Calculated properties

Na2S [Pnma] by HSE06 => theoretical band gap 3.23 eV
cubic LaAgH3 (lanthanum silver hydride) [Pm-3m, #221] by BEEF-vdW => net magnetic moment 0.13 μB per atom
skutterudite Ru4YP12 by PBEsol, quasi-harmonic to first order => mean linear thermal expansion at 300 K by PBEsol 7.1 10⁻⁶/K, mean linear thermal expansion from 300 to 1000 K by PBEsol 8.0 10⁻⁶/K, mean Grüneisen parameter at 300 K by PBEsol 1.62, thermal pressure coefficient at 300 K by PBEsol 3.76 MPa/K
SrIn4 [I4/mmm], wavelength: 633, thickness: 10 by PBEsol, from the optical spectrum => plasma energy of the free electrons 4.29 eV
cubic intermetallic ScTiRe2 [Fm-3m, #225] by PBE => volume 16.1 Å³ per atom
cubic intermetallic Ti2Pd3AgIn2 [Pn-3m, #224] by r²SCAN => density 9.33 g/cm³, energy above competing phases 35 meV/atom, cohesive energy 4.13 eV/atom, states at Fermi level 0.75 per eV per atom
B2 iron rhodium by r²SCAN => formation energy -0.23 eV per atom
hexagonal RaVS3 (radium vanadium sulfide) [P6_3/mmc, #194] by time-dependent LDA => main peak of electron energy loss by TDDFT 22.6 eV
full-Heusler SnPd2Lu by linear response in PBEsol => electron-phonon coupling λ 0.74 [observed: electron–phonon coupling constant = 0.58 (polycrystal, by McMillan's formula, inverted McMillan formula from Tc and the Debye temperature)]
orthorhombic intermetallic Y3Pt [Pnma, #62] by r²SCAN => volume 28.0 Å³ per atom
Nd2CoAlO6 [R-3] by r2SCAN+U => formation energy -3.09 eV per atom
BaCu2Ga [P63/mmc] by r2SCAN+rVV10 => width of the clear window above the lowest plasmon 0.00 eV, width of the hyperbolic range of photon energy 0.00 eV, chroma C* 15, lightness L* 82, redness a* -6, yellowness b* 14